compound	symmetry	case	functional	remark	result	experimental value
Y2Ga	I4/mmm	-	r2SCAN meta-GGA	-	DOS near EF (about ±0.2 eV) 0.785 states/eV per atom; average electron speed at the Fermi level 3.220 10⁵ m/s; orientationally averaged unscreened plasma frequency 3.352 eV; unscreened plasma energy in the basal plane 3.793 eV; Drude plasma energy ħω_p along the c axis 2.221 eV; ρ0λ averaged over transport directions 18.86 10⁻¹⁶ Ω m²	-
Ag₃SeF	R3	-	PBEsol+D3	doubtful: it relaxed to a cell whose proportions differ from the given one's by over 8%	stiffness matrix element C33 90.68 GPa; stiffness matrix element C44 5.90 GPa; Poisson's ratio (Voigt–Reuss–Hill average) 0.459; speed of sound (longitudinal, polycrystalline) 3.356 km s⁻¹; aggregate shear-wave velocity VS 0.925 km s⁻¹; θD from the mean sound velocity 120.0 K	-
ordered Hg₀.₈Zn₀.₂S	R3m	-	GGA-PBEsol	without LO-TO splitting	ω_max(Γ) 315 1/cm	-
Cu₂AgZn	P4/mmm	-	PET-OMat-S (machine-learned potential)	-	heat of formation 0.00 eV per atom	-
NbZrS3Te	P3m1	-	rVV10	-	heat of formation -1.21 eV per atom	-
MgMn₂P₂	P3̄m1	-	GGA-PBEsol	-	DOS near EF (about ±0.2 eV) 0.689 states/eV per atom; spin polarization near the Fermi level -35.26 %; polycrystalline shear modulus in the Voigt-Reuss-Hill approximation 41.10 GPa; E_VRH 109.9 GPa; stiffness matrix element C11 202.5 GPa; stiffness matrix element C12 138.2 GPa	-
wolframite-type magnesium molybdate	-	-	DD-r2SCANH	-	calculated band-gap energy 4.73 eV	MgMoO4 (C2/m): band gap 4.97 eV (single crystal, optical absorption edge)
MoCu3	Pmmn	on the lattice of MoNi3	EAM (force field)	doubtful: it relaxed to a cell whose proportions differ from the given one's by over 8%; without LO-TO splitting	ω_max(Γ) 309 1/cm	-
In₅N₂PSbAs	Cm	-	HSE06 hybrid DFT	-	V/N 22.8 Å^3/atom	-
ZnHfN₂	R3̄m	-	GAM	-	me* 0.54 mₑ	-
ScClBr₂	C2/m	-	r2SCAN+D3(BJ)	-	heat of formation -2.28 eV per atom	-
SrMg₂TeO₆	R3̄	at 7.5 GPa	PET-OMat-S+D3(BJ) (machine-learned potential)	-	V/N 12.2 Å^3/atom	-
NaZnSeH	R3̄m	-	PET-OMAD-S (machine-learned potential)	-	bulk modulus B0 34 GPa	-
B2 NiAl	Pm-3m	-2% uniaxial strain along [110]	r2SCAN meta-GGA	without LO-TO splitting	ω_max(Γ) 326 1/cm	-
SrNiTeO₆	P312	+3.6% biaxial strain in the (0001) plane	r2SCAN meta-GGA	-	static dielectric constant κ 10.9	-
Pd2NiAl3	P4/mmm	-	SOGGA	-	heat of formation -0.81 eV per atom	-